MACE-MPA-0 (machine-learned potential) predicts that In3Al2GaO9 in P-3m1 (remark: without LO-TO splitting) has a highest Γ-point phonon frequency of 791 cm^-1.
r2SCAN predicts that CaH2GeO4 in I-42d, no. 122 (under an applied pressure of 6 GPa) has a theoretical energy gap of 5.21 eV.
PBEsol gives Hf2ZrV2S10 in R3m, no. 160 a maximum local spin moment of 1.608 μB.
PBEsol gives ordered Ge2.5Si0.5N4 in Pm, no. 6 (under biaxial strain of +2% in the (100) plane, other dimensions fixed) an electron effective mass m* of 0.26 mₑ.
MS2 predicts that MgSiO3 in Imm2, no. 44 (relaxed from the Imm2 structure) has an average volume per atom of 8.6 Å^3/atom. Experimentally, MgSiO3 (Pbca) has a volume of 10.41 Å³/atom (diffraction).
PBEsol gives ordered InAs0.5Sb0.5 in P-4m2, no. 115 (under biaxial strain of +3% in the (001) plane, other dimensions fixed) a theoretical energy gap of 0.00 eV. In experiments on InAs0.5Sb0.5 (alloy, zinc blende, F-43m), the band gap is 0.11 eV (film, 5 K, magneto-infrared transmission).
HSE06@PBE predicts that ZrSn3O8 in P3m1, no. 156 has a theoretical energy gap of 3.94 eV.
GW (G0W0@PBE) gives K2ClI in P4/mmm a theoretical energy gap of 6.60 eV.
PBEsol predicts that a sheet of ordered InTe0.5Se0.5 has an average in-plane Young's modulus of the sheet of 46.68 N/m.
PBEsol gives ordered In0.2Ga0.8P0.2Sb0.8 in R3m, no. 160 (+3% equibiaxial strain in (10-10)) a c-axis lattice parameter of 54.33 Å, a volumetric mass density of 5.208 g cm⁻³, an avg. NN distance r_NN of 2.617 Å, a min. In–1NN distance of 2.577 Å, a maximum first-shell bond length around indium of 2.774 Å and an out-of-plane strain ε_⊥ for the (10-10) orientation of -2.135 %.
revPBE gives MgY2NiCd in Cmmm, no. 65 a ΔH_f of -0.34 eV/atom.
PBE predicts that CoFePtNi in Pmmm, no. 47 has an average v_F of 3.385 10⁵ m/s, a spin polarisation of the electronic states near the Fermi level of -55.25 % and a maximum local spin moment of 2.957 μB.